C2H14F4N2O2V (P-1): theory against experiment

Volume
- calculated, r²SCAN+U+rVV10: 7.74 Å³/atom
- lab: 8.27 Å³/atom (125 K, diffraction)